* ordered Ga0.6Al0.4P (space group Cm): GFN1-xTB (tight binding) V/N 22.0 Å^3/atom
* SiS2O6 (space group P2_1/c): SevenNet-l3i5 (machine-learned potential) V/N 13.0 Å^3/atom
* TaN (space group P6_3/mmc): SevenNet-0 (machine-learned potential) V/N 10.9 Å^3/atom; vs lab value: volume 9.89 Å³/atom (diffraction)
* HfWO4 (space group Pmn21): PET-MAD-S 1.6 (machine-learned potential) V/N 11.9 Å^3/atom
* In5GaP3Sb3 (space group Pm): PET-MAD-S 1.6 (machine-learned potential) V/N 29.1 Å^3/atom
* CoNiPd2Ge2Si2 (space group Pm): SevenNet-0 (machine-learned potential) V/N 14.1 Å^3/atom
* monoclinic wolframite ScNbO4: RPBE V/N 12.2 Å^3/atom
* Sc2AlInO6 (space group R3): GGA-PBE V/N 11.4 Å^3/atom
* CsNdTe2 (space group R-3m): GGA-PBEsol (remark: not the ground state) V/N 40.0 Å^3/atom; vs lab value: volume 40.78 Å³/atom (diffraction)
* Co3Al2Fe (space group P-3m1): EAM (force field) V/N 12.4 Å^3/atom
* TiNbO4 (space group I-4m2): WC V/N 12.2 Å^3/atom
* S (space group Pm-3m): PET-OMAD-S (machine-learned potential) V/N 16.2 Å^3/atom; vs lab value: S (Fddd): volume 25.76 Å³/atom (298 K, diffraction)
* Au: EAM (force field) V/N 16.9 Å^3/atom; vs lab value: volume 16.88 Å³/atom (293 K, diffraction)
* Al2In2AsSb3 (space group Cmm2): GGA-PBEsol V/N 30.0 Å^3/atom
* NbMo2 (space group Fmmm): GGA-PBEsol V/N 16.0 Å^3/atom
* GaAlPSb (space group R3m): PET-OMat-S (machine-learned potential) V/N 25.1 Å^3/atom